{"compound": "NiCsI₃", "space_group": "#194", "method": "r2SCAN+rVV10", "largest principal effective mass of holes [m_e]": 4.70, "energy separation to the next band at the valence band maximum [eV]": 0.06, "smallest vertical gap to the next band up among states near the conduction band edge [eV]": 0.00, "minimum splitting between the top two valence bands near the VBM [eV]": 0.00}
{"compound": "Li₄CN₂F₂", "space_group": "#53", "method": "HSE06", "remark": "without LO-TO splitting", "ω_max(Γ) [cm^-1]": 2060}
{"compound": "LiAc3AlS7", "space_group": "P63", "method": "r²SCAN", "net magnetization [Bohr magnetons per atom]": 0.00}
{"compound": "AgI₃", "space_group": "#187", "system": "gap: HSE06, wavelength: 589, thickness: 500", "method": "r2SCAN with independent particles and HSE06's gap", "independent-particle electronic dielectric constant": 4.27}
{"compound": "SiC", "space_group": "#194", "experiment": "SiC (4H polytype, P63mc): band gap = 3.26 eV", "method": "HSE06", "computed energy gap [eV]": 1.72}
{"compound": "CoMgB", "space_group": "#62", "method": "r²SCAN", "remark": "the magnetic order is undecided", "site magnetic moment (max.) [Bohr magnetons]": 0.27, "μ_0M_s [T]": 0.00, "magnitude of the spin polarisation P at the Fermi energy [%]": 0.0, "E(lowest non-FM order) − E(FM) [meV per magnetic atom]": -1}
{"compound": "In₂CuCa", "space_group": "#63", "method": "r2SCAN+rVV10", "width of the hyperbolic energy window [eV]": 0.00, "C* (CIE L*C*h)": 3, "lightness L*": 81, "a*": -3, "b* color value (+ yellow, − blue)": 0.00, "smallest principal plasma frequency ħω_p [eV]": 4.20}
{"compound": "AgLi₂Si₂", "space_group": "#141", "method": "r²SCAN", "V/N [A^3/atom]": 15.7}